Calculated properties

PbAsO3 [Fm-3m], at 8 GPa
functional: MACE-MPA-0 (machine-learned potential)
atomic volume: 12.6 A^3/atom

BaZnCO3F2 [P63/m], -3% biaxial strain in the (10-10) plane
functional: DFT-PBEsol
atomic volume: 12.0 A^3/atom
experimental value: unstrained BaZnCO3F2 (P63/m): volume 12.56 Å³/atom (diffraction)

hexagonal WSbI [P-6m2], in the unit cell of WBiI
functional: rev-vdW-DF2
electronic DOS in a window of about ±0.2 eV centered on the Fermi energy: 0.981 states/eV per atom

monoclinic Li2ScAsS4 [C2/m]
functional: DFT-r2SCAN
crystallographic density D_x: 3.046 g/cm^3
average nearest-neighbour interatomic distance: 2.575 Å
a: 12.31 Å
lattice parameter b: 3.675 Å
c-axis length: 6.413 Å
conventional-cell β: 100.1 degrees

In3Ag5O4 [C2/m]
functional: MACE-MPA-0 (machine-learned potential)
lowest q = 0 optical phonon frequency ν_opt (minus sign if imaginary): -51.44 cm-1

trigonal WCrS2Se2 [P3m1]
functional: LAK
remark: doubtful: the gap is so narrow that the bands may be crossed or inverted
computed minimum direct band gap: 0.534 eV

orthorhombic Ba2YInSe5 [Cmc2_1]
functional: DFT-r2SCAN
a: 4.288 Å
lattice parameter b: 19.00 Å
c-axis length: 13.43 Å
crystallographic density D_x: 5.301 g/cm^3
average nearest-neighbour interatomic distance: 2.812 Å
minimum first-shell distance around Se: 2.527 Å
experimental value: a = 4.252, b = 18.74, c = 13.271 Å (153 K, diffraction, on the paper's own axes)

CdBeSSe [P3m1]
functional: DFT-PBE
remark: without LO-TO splitting
highest optical phonon frequency at Γ: 505 cm-1

hexagonal WSSe [P-6m2]
functional: r2SCAN+rVV10
remark: doubtful: it includes the strain energy of another functional's geometry
energy relative to the ordered P3m1 structure: 1.972 meV atom⁻¹

hexagonal ZrP2 [P6/mmm]
functional: DFT-r2SCAN
atomic volume: 16.4 A^3/atom
experimental value: ZrP2 (Pnma): volume 16.69 Å³/atom (diffraction)

Ta2O5 [Cmmm]
functional: DFT (LDA)
remark: doubtful: it includes the strain energy of another functional's geometry
energy difference ΔE with respect to the Pmmn phase: -1.29 meV atom⁻¹

RhAgCuAl [F-43m]
functional: DFT-PBE
computed energy gap: 0.00 eV